Simulation summary

Crystal, Symmetry, Case, Theory, Remark, Result, expt.
francium bismuth nitride FrBiN₂, No. 227, in the FrNbN₂ lattice, hybrid DFT (HSE06), -, computed smallest valence-to-conduction band gap at the same k-point 0.236 eV, -
Si5Ge3Sn2, R3m, at 2 GPa, hybrid DFT (HSE06), doubtful, computed smallest valence-to-conduction band gap at the same k-point 0.280 eV, -
Sn₃SSe₅, No. 146, -, DFT (LDA), -, computed smallest valence-to-conduction band gap at the same k-point 0.755 eV, "Sn3SSe5 (alloy, P-3m1): optical gap = 1.41 eV (300 K, piezoreflectance)"
AgCuCdSnSeS₃, No. 1, -, r2SCAN+D3(BJ)-ATM, -, computed smallest valence-to-conduction band gap at the same k-point 0.336 eV, -
CdZn₅S₄Se₂, No. 156, "[11-20], [1-100] shear strain component = +3.38%", DFT (r2SCAN), -, computed smallest valence-to-conduction band gap at the same k-point 1.234 eV, -
strontium magnesium cadmium nitride SrMgCdN₂, No. 107, in the SrMgZnN₂ lattice, HSE12s, -, computed smallest valence-to-conduction band gap at the same k-point 1.405 eV, -
Na2TlInBr4, P2/m, -, mTASK, -, computed smallest valence-to-conduction band gap at the same k-point 4.811 eV, -
RbSbTe2, R-3m, -, DFT (r2SCAN), -, computed smallest valence-to-conduction band gap at the same k-point 1.395 eV, -
Zn2STe, P3m1, +2.4% biaxial strain in the (11-20) plane, hybrid DFT (HSE06), -, computed smallest valence-to-conduction band gap at the same k-point 0.881 eV; E_strain 9.409 meV/atom; average in-plane stress (σxx + σyy)/2 (tensile > 0) 2.535 GPa, -
francium lithium mercury sulfide FrLiHgS₂, No. 119, "[110], [001] shear strain component = +2.25%", MS-B86bl, -, computed smallest valence-to-conduction band gap at the same k-point 1.403 eV, -
gamma-CuBr, -, P = 1 GPa, MS0, -, computed smallest valence-to-conduction band gap at the same k-point 0.880 eV, "CuBr (cubic, F-43m) at ambient pressure: band gap = 2.94 eV (293 K)"
CuPt-ordered In₀.₅Al₀.₅P, -, +1% uniaxial strain parallel to [0001], DFT (r2SCAN), -, computed smallest valence-to-conduction band gap at the same k-point 2.013 eV, "In0.5Al0.5P (alloy, F-43m): smallest direct gap = 2.61 eV (film, 6e+17 carriers per cm³, p-type cladding layer in laser structure, photoreflectance)"